DFT results

rVV10 run on CClN in Pmmn, 1.5 GPa finished: average volume per atom = 17.2 Å³ per atom [measured: CClN (Pmmn) at ambient pressure: volume = 21.63 Å³/atom (diffraction)]
PBEsol run on TlAgSe2 in R-3m finished: average volume per atom = 22.5 Å³ per atom [measured: TlAgSe2 (P-31m): volume = 28.01 Å³/atom (diffraction)]
PET-OMat-S (machine-learned potential) run on cubic BaFeO3 in Pm-3m finished: average volume per atom = 13.1 Å³ per atom [measured: BaFeO3 (R3m): volume = 13.08 Å³/atom (293 K, diffraction)]
HSEsol run on Ag3Pt in Pm-3m, uniaxial strain ∥ [111]: +3%, transverse dimensions constant (remark: doubtful: differences from other cells or methods may come from unequal k-meshes, smearings or other settings) finished: lowest zone-centre optic mode frequency (negative when imaginary) = 106.6 1/cm